DFT results

[HSE06@PBE] BiSbS3 [C2], +3% biaxial strain in the (001) plane, other dimensions held: calculated min. direct gap = 1.945 eV
[r2SCAN] CoPtAl2 [P4/mmm], +2% biaxial strain in the (001) plane: total magnetic moment per atom = 0.2 μ_B/atom
[LDA] α-SnO [P4/nmm], -2% biaxial strain in the (001) plane (remark: without LO-TO splitting): highest Γ-point phonon frequency = 508 cm^-1
[PBE] Sc4Ga3AlN8 [Pm] (remark: doubtful): harmonic mean of the directional hole effective masses = 1.742 m₀
[MACE-MPA-0 (machine-learned potential)] LiMgPtSn [F-43m]: longitudinal wave speed c_L in a polycrystal = 3.923 km/s, polycrystalline transverse sound velocity = 2.017 km/s, Debye temperature from elastic constants = 261.2 K
[PBEsol] LaAgCoGe2 [I-4m2]: D(E) averaged from about 0.2 eV below to about 0.2 eV above E_F = 0.742 states/eV per atom, spin polarization ratio near the Fermi energy = -46.17 %, maximum spin magnetic moment on a single atom = 1.144 μ_B
[PET-OMat-S (machine-learned potential)] SnHf6Ge7 [C2/m] (remark: doubtful: it relaxed to a cell whose proportions differ from the given one's by over 8%): atomic volume = 19 A^3/atom
[PBEsol] IrCoAl2 [P4/mmm], +0.8% uniaxial strain along [100]: D(E) averaged from about 0.2 eV below to about 0.2 eV above E_F = 0.301 states/eV per atom, ⟨v_F⟩ = 4.134 10⁵ m/s, spin polarization ratio near the Fermi energy = 17.09 %, maximum spin magnetic moment on a single atom = 0.274 μ_B, E_strain = 0.664 meV atom⁻¹, uniaxial tensile stress (negative in compression) = 2.209 GPa
[PBEsol] TaVO4 [P21/c]: D(E) averaged from about 0.4 eV below to about 0.4 eV above E_F = 0.367 states/eV per atom, spin polarization ratio near the Fermi energy = 89.59 %, maximum spin magnetic moment on a single atom = 1.735 μ_B
[PBE] Na2CO3 [P6_3/mmc], +1.5% biaxial strain in the (0001) plane: atomic volume = 13 A^3/atom [expt.: unstrained Na2CO3 (C2/m): volume 11.56 Å³/atom (295 K, diffraction)]
[PBEsol] TaSiC2 [P3m1]: a = 3.197 Å, lattice parameter c = 5.514 Å, volumetric mass density = 7.929 g/cm³, nearest-neighbor distance averaged over all atoms = 1.957 Å
[PBEsol] BaSrRu2O6 [Imm2]: a = 5.579 Å, lattice constant b = 7.893 Å, lattice parameter c = 5.618 Å, volumetric mass density = 7.022 g/cm³, nearest-neighbor distance averaged over all atoms = 2.104 Å
[PET-OMAD-S (machine-learned potential)] HfTa3C4 [Pm-3m]: formation energy from the elements = -0.8 eV per atom
[PET-OMat-S (machine-learned potential)] Cs2HfPCl [P-6m2]: atomic volume = 40 A^3/atom
[PBE] Ti2CN [R-3m], -1% biaxial strain in the (0001) plane: D(E) averaged from about 0.2 eV below to about 0.2 eV above E_F = 0.337 states/eV per atom, E_strain = 3.580 meV atom⁻¹, avg. in-plane stress (+ = tension) = -5.788 GPa
[PBEsol] Ga2AlAs3 [P3m1], +0.8% biaxial strain in the (0001) plane: calculated energy band gap = 0.6 eV
[PBEsol] Hf3SiO8 [Pmmm]: atomic volume = 10 A^3/atom
[HSEsol] ordered Ge0.5Si0.5C [R3m]: calculated energy band gap = 1.9 eV
[PBEsol] BaCd2S3 [Cmmm]: atomic volume = 27 A^3/atom
[PBEsol] CoNi2Si6 [Immm], -1.5% biaxial strain in the (001) plane, other dimensions held: nearest-neighbor distance averaged over all atoms = 2.280 Å, smallest first-neighbour distance of silicon = 2.277 Å, largest Si–ligand distance in the first coordination shell = 2.311 Å
[LDA] LuTaO4 [I-4m2]: formation energy from the elements = -3.6 eV per atom
[PBE] ordered Ta1.5Nb0.5O5 [Pm], +1% uniaxial strain along [010], other dimensions held: nearest-neighbor distance averaged over all atoms = 1.949 Å, smallest first-neighbour distance of niobium = 1.895 Å, largest Nb–ligand distance in the first coordination shell = 2.254 Å
[LDA] VTiCN [R3m], -1% uniaxial strain along [0001]: mean ε_trans = 0.248 %
[GFN1-xTB (tight binding)] ordered MoS1.75Se0.25 [Cm], +1.6% biaxial strain in the (100) plane, other dimensions held (remark: doubtful: it relaxed to a cell whose proportions differ from the given one's by over 8%): E_strain = 5.264 meV atom⁻¹, avg. in-plane stress (+ = tension) = 2.812 GPa
[LDA] FeAlNSb [P3m1]: D(E) averaged from about 0.2 eV below to about 0.2 eV above E_F = 0.559 states/eV per atom, ⟨v_F⟩ = 5.042 10⁵ m/s
[PBE] Ga7P4As2Sb [R3m], +0.75% uniaxial strain along [0001]: a = 4.008 Å, lattice parameter c = 69.46 Å, volumetric mass density = 4.556 g/cm³, nearest-neighbor distance averaged over all atoms = 2.428 Å, smallest first-neighbour distance of antimony = 2.574 Å, largest Sb–ligand distance in the first coordination shell = 2.691 Å
[r2SCAN] CaF2 [P4_2/mnm] (remark: doubtful: it includes the strain energy of another functional's geometry): formation energy from the elements = -4.2 eV per atom [expt.: CaF2 (Fm-3m): formation enthalpy -1219.6 kJ/mol]
[PBEsol] TiIr2Al [P4/mmm]: D(E) averaged from about 0.2 eV below to about 0.2 eV above E_F = 0.393 states/eV per atom, ⟨v_F⟩ = 5.068 10⁵ m/s
[PBE+D3(BJ)] BeBrCl [Pbam], -1% uniaxial strain along [001]: harmonic mean of the directional hole effective masses = 2.159 m₀, E_strain = 0.459 meV atom⁻¹, uniaxial tensile stress (negative in compression) = -0.541 GPa
[PET-OMat-S (machine-learned potential)] ZrFe6Si6 [P6/mmm] (remark: not the ground state): atomic volume = 12 A^3/atom
[PBEsol] KMgScH6 [P-6m2]: harmonic mean of the directional hole effective masses = 0.500 m₀
[LDA] Sn2CO6 [C222]: effective mass of electrons = 0.46 m₀